| Crystal | Symmetry | Case | Functional | Remark | Result | lab value |
|---|---|---|---|---|---|---|
| Mo₂TaN₃ | P6̄2m, no. 189 | - | WC | - | density of electronic states g(E) within roughly 0.2 eV on either side of the Fermi level 0.534 states/eV per atom | - |
| B2 ScCu | Pm3̄m, no. 221 | - | PBEsol | - | volumetric mass density 5.448 g/cc; avg. NN distance r_NN 2.780 Å; lattice parameter a 3.210 Å; mean Sc-site bond distance (CN = 8) 2.780 Å | a = 3.256 Å (CsCl type, 298 K) |
| cubic Li₃Sb | - | - | PET-OMAD-S (machine-learned potential) | without LO-TO splitting | highest-frequency Γ mode without LO–TO splitting 345 cm^-1 | - |
| Cu3Au-type Ir₃Ta | - | - | SCAN | - | density of electronic states g(E) within roughly 0.4 eV on either side of the Fermi level 0.331 states/eV per atom | - |
| ZnCNi3 | Pm-3m | - | r2SCAN | - | density of electronic states g(E) within roughly 0.2 eV on either side of the Fermi level 0.783 states/eV per atom | - |
| IrAg | P4/mmm, no. 123 | - | TPSS | - | computed band gap 0.0 eV | - |
| rock-salt HfC | Fm-3m | at 4 GPa | PBEsol | - | volume 12 Å3/atom | - |
| stishovite (SiO₂) | P4₂/mnm, no. 136 | - | PBE | - | volume 8 Å3/atom | volume 7.75 Å³/atom (diffraction) |
| Mg₂SrN₂ | P3̄m1, no. 164 | - | HSE06+D3(BJ) | - | computed minimum direct energy gap 2.962 eV | - |
| V2MoB6 | R-3m | - | PBEsol | - | aggregate shear-wave velocity V_S 6.034 km/s; Debye temperature Θ_D from the average sound velocity 991.8 K | - |
| O3-CoNaO₂ | - | +0.5% biaxial strain in the (0001) plane | LDA (VWN) | doubtful | directionally averaged hole effective mass (harmonic mean) 3.494 m_0 | - |
| CaSr2Bi2 | P-3m1 | - | PBEsol | - | elastic stiffness constant C33 43.40 GPa; elastic stiffness constant C44 18.83 GPa; isotropic Poisson ratio (VRH) 0.313; longitudinal sound velocity v_l (polycrystalline) 2.918 km/s; aggregate shear-wave velocity V_S 1.523 km/s; Debye temperature Θ_D from the average sound velocity 151.6 K | - |
| YTlTe₂ | R3̄m, no. 166 | - | PBE0@PBE | - | computed minimum direct energy gap 2.531 eV | - |
| tetragonal PbTiO3 | P4mm | at 15 GPa | PBEsol | - | softest optical mode frequency at q = 0 (negative if unstable) 26.21 cm^-1 | - |
| hexagonal close-packed Y | - | - | PBEsol | - | density of electronic states g(E) within roughly 0.2 eV on either side of the Fermi level 1.940 states/eV per atom; ⟨v_F⟩ 2.805 10⁵ m/s; directionally averaged bare plasma frequency 4.159 eV; in-plane Drude plasma frequency 3.490 eV; intraband plasma frequency ω_p (E ∥ c) 5.247 eV; direction-averaged resistivity scaling figure of merit (ρ_0λ) 9.884 10⁻¹⁶ Ω m² | - |
| MoTa | Cmmm, no. 65 | on the lattice of WMo | PBEsol | - | electrical resistivity at 300 K 4 μΩ-cm | - |